1. Al2U (Fd-3m): PBEsol+SOC magnetic moment per atom 0.65 μB/atom
2. LiPd2Sb (Fm-3m): PBEsol+SOC electronic density of states near the Fermi level (within about 0.2 eV) 0.419 states/eV per atom, average Fermi velocity 7.758 10⁵ m/s
3. pyrochlore Bi2Sn2O7 (Fd-3m): PBEsol m_h* (harmonic average over directions) 3.245 m_e
4. Mo5W2Ta (P4/mmm): EAM (force field) VRH shear modulus G 122.0 GPa, Young's modulus (Voigt–Reuss–Hill average) 319.1 GPa, highest Γ-point phonon frequency of the simulation cell 272.3 1/cm, total energy with respect to the I4/mmm-ordered phase 0.178 meV atom⁻¹, Poisson's ratio (Voigt–Reuss–Hill average) 0.308, longitudinal sound velocity v_l (polycrystalline) 5.743 km/s
5. Sc2AuGa3 (P3m1), +1.8% shear strain between [0001] and [11-20]: PBEsol electronic density of states near the Fermi level (within about 0.2 eV) 0.287 states/eV per atom, energy relative to the unstrained structure 1.231 meV atom⁻¹, shear stress τ 1.216 GPa
6. Zn3Hg2MgTe6 (P3m1), (10-10) in-plane biaxial strain of -1.2%: HSE06 effective mass of electrons 0.09 m_e
7. SnPb2TeO4Br2 (Amm2), +2.4% biaxial strain in the (100) plane, other dimensions held: PBEsol m_h* (harmonic average over directions) 1.113 m_e, energy relative to the unstrained structure 7.314 meV atom⁻¹, mean in-plane stress (negative in compression) 2.318 GPa
8. BaCuPSe4 (I-4): TASK m_h* (harmonic average over directions) 1.125 m_e
9. Hg2Pb3S4Te (Imm2), at the lattice parameters of Cd3Hg2S4Te: HSE06 average nearest-neighbor distance ⟨d_NN⟩ 2.549 angstrom, mean distance d_avg of the 4 nearest atoms from the Pb site 2.706 angstrom
10. CaCdTi4O8 (Amm2): MACE-MPA-0 (machine-learned potential) frequency of the lowest Γ-point optical mode (negative values denote imaginary frequencies) 63.43 1/cm
11. BiPd2Cu6Sb (P-6m2): LDA volume 15.4 Å³ per atom
12. CdCaBaSb2 (Cmc21): PET-OMAD-S (machine-learned potential) bulk elastic modulus 35 GPa
13. AlVF5 (Immm): LAK calculated E_gap 2.64 eV
14. gray As (R-3m): r2SCAN+D3(BJ) volume 21.7 Å³ per atom [lab value: volume = 21.53 Å³/atom (diffraction)]
15. V2NiCoSb4 (P-3m1): PBEsol electronic density of states near the Fermi level (within about 0.4 eV) 0.770 states/eV per atom
16. CF2OS (P21/c): LDA calculated lowest direct bandgap 2.833 eV